{"formula": "WTe₂", "sg": "R-3m", "xc": "r²SCAN+rVV10", "atomic volume [Å³/atom]": 26.1}
{"formula": "CoFeF₆", "sg": "P2₁/c", "case": "transition: Néel", "xc": "r²SCAN+U fit to orders", "MFA antiferromagnetic transition temperature T_N by energy-mapping analysis [K]": 544, "θCW (fit to energies of magnetic configurations) [K]": -562, "magnon bandwidth W from a fit to the energies of magnetic configurations [meV]": 77, "magnon velocity from energy mapping [km/s]": 21.3}
{"formula": "Hf₉Ge₅Te₇", "sg": "P3m1", "xc": "r²SCAN+rVV10", "density [g/cm3]": 9.27, "ΔE vs. competing phases [meV per atom]": 36, "cohesive energy per atom [eV per atom]": 5.50, "density of states at the Fermi energy [per eV per atom]": 0.41}
{"formula": "LiLa2OsO6", "sg": "C2/m", "xc": "HSE06", "atomic volume [Å³/atom]": 12.2}
{"formula": "Ba2TaO3N", "sg": "I4mm", "xc": "r2SCAN", "ΔEf [eV per atom]": -2.67}
{"formula": "Sc₂Co₄NiZn₃", "sg": "R-3m", "xc": "r2SCAN", "density [g/cm3]": 7.30, "ΔE vs. competing phases [meV per atom]": 144, "cohesive energy per atom [eV per atom]": 3.73, "density of states at the Fermi energy [per eV per atom]": 0.45}
{"formula": "Ti2(CN2)N2", "sg": "P-3m1", "xc": "r2SCAN", "atomic volume [Å³/atom]": 10.5}
{"formula": "Sr2ZrGeO6", "sg": "R32", "xc": "r2SCAN", "calculated band gap [eV]": 3.42}
{"formula": "P", "sg": "I4/mmm", "xc": "optB86b-vdW", "atomic volume [Å³/atom]": 15.1, "experiment": "P (Cmce): volume 19.03 Å³/atom (293 K, diffraction)"}
{"formula": "NaSr₂Ni₃", "sg": "P6₃/mmc", "xc": "r2SCAN", "bulk modulus [GPa]": 27}
{"formula": "BaAc₂O₄", "sg": "I-42d", "xc": "HSE06", "ΔEf [eV per atom]": -3.06}
{"formula": "LiFeAsO₄", "sg": "Imma", "xc": "r²SCAN+U", "atomic volume [Å³/atom]": 10.2}